AlH2P3O10·2H2O (P2/c): theory against experiment

Volume: experiment: 10.31 Å³/atom (296 K, diffraction) | calculated: r2SCAN+rVV10 9.9 Å³/atom